First-principles data

| Compound | Space group | Theory | Result | experimental value |
|---|---|---|---|---|
| O3-type NaCrO₂ | - | DFT-PBE | largest atom-resolved magnetic moment 2.34 Bohr magnetons; net magnetization 0.00 T; E(lowest non-FM order) − E(FM) -57 meV per magnetic atom | - |
| lanthanum osmium oxide (LaOsO₄) | C2/c, monoclinic | DFT-r2SCAN | largest atom-resolved magnetic moment 1.17 Bohr magnetons; net magnetization 0.00 T; E(lowest non-FM order) − E(FM) -172.9 meV per magnetic atom | - |
| Co3PdN | Pm-3m | DFT-PBE | largest atom-resolved magnetic moment 1.53 Bohr magnetons; net magnetization 1.10 T; abs(P(E_F)) 73 %; E(lowest non-FM order) − E(FM) 85 meV per magnetic atom | Co3PdN (Pm-3m): ordered moment 1.2 μB (film, for Co, magnetometry) |
| calcium chromium chloride (CaCrCl₄) | P1̄, triclinic | r2SCAN+rVV10 | largest atom-resolved magnetic moment 3.42 Bohr magnetons; net magnetization 0.00 T; E(lowest non-FM order) − E(FM) -6 meV per magnetic atom | - |